DFT results

KGaPaBr6 in P-31c was studied in r2SCAN+rVV10, where its mean atomic volume equals 37 Å3/atom.
Within r²SCAN, monoclinic H1 P1 Zn1 in Cc is found to have a mean atomic volume of 17 Å3/atom.
monoclinic Cr2 Ga3 N3 V4 in C2/c was studied in r²SCAN, where its mean atomic volume equals 12 Å3/atom.
Within r2SCAN+U, rhombohedral La3 O8 Pu1 Rb3 in R-3m is found to have a mean atomic volume of 21 Å3/atom.
Within r²SCAN, tetragonal Cr3 In1 Ni12 in P4/mmm is found to have a mean atomic volume of 11 Å3/atom.
Within r2SCAN+U, cubic Bi1 O6 Pu1 Rb2 in Fm-3m is found to have a mean atomic volume of 16 Å3/atom.
Within r2SCAN+rVV10, orthorhombic Pa1 Se4 Tl3 in Cmmm is found to have a mean atomic volume of 31 Å3/atom.
Within r2SCAN+U, MgTi4O8 in F-43m is found to have a mean atomic volume of 12 Å3/atom.
TiTaCr in Amm2 was studied in r²SCAN, where its mean atomic volume equals 16 Å3/atom.
monoclinic Co1 Ge4 Pt2 in C2/m was studied in r²SCAN, where its mean atomic volume equals 16 Å3/atom.
Within r²SCAN, cubic Fe3 O1 Rh1 in Pm-3m is found to have a mean atomic volume of 12 Å3/atom.
rhombohedral La2 O6 Pt1 Zn1 in R-3 was studied in r²SCAN, where its mean atomic volume equals 13 Å3/atom.
Within r²SCAN, Ca3Mg7Zn2 in R-3m is found to have a mean atomic volume of 25 Å3/atom.
Within r²SCAN, orthorhombic Ba1 Ni1 S2 in Cmcm is found to have a mean atomic volume of 24 Å3/atom. As measured, Ba1 Ni1 S2 (P4/nmm) has a volume of 21.82 Å³/atom (diffraction).
Within r²SCAN, triclinic Ag2 Pd5 Pt2 in P-1 is found to have a mean atomic volume of 15 Å3/atom.
orthorhombic In3 La1 Ni1 in Pnma was studied in r²SCAN, where its mean atomic volume equals 23 Å3/atom.